First-principles data

- indium vanadate (P-1, No. 2): DFT-HSE06 atomic volume 11.5 Å^3/atom; vs experiment: InVO4 (Cmcm): volume 13.53 Å³/atom (diffraction)
- cesium tetrathiomolybdate (Pnma, No. 62): DFT-r2SCAN modulus of rigidity 8 GPa, tensile modulus 19 GPa
- Cu2AlBS4 (I-4, No. 82): DFT-r2SCAN crystal density 3.77 g/cm3, ΔE vs. competing phases 12 meV atom⁻¹, cohesive energy (E_coh) 4.37 eV/atom
- ilmenite-type zinc metatitanate(0001) slab (R-3, No. 148), slab: large: DFT-r2SCAN ΔE_H* (functional used in this run) 0.84 eV
- KSbSe2 (P-1, No. 2): an optimally tuned hybrid with spin-orbit coupling calculated band gap 2.39 eV
- K4MgBr6 (R-3c, No. 167): r2SCAN+rVV10 enthalpy of formation -1.92 eV/atom
- magnesium orthotellurate (R3, No. 146): G0W0 with the Bethe-Salpeter equation (from r2SCAN) G0W0-BSE energy of the first direct exciton 5.41 eV, calculated exciton binding energy E_b accounted for in the optical band gap 0.95 eV
- Sc2Ti2O7(13-1) slab (C2/m, No. 12): r2SCAN+rVV10 surface energy 1.33 J/m²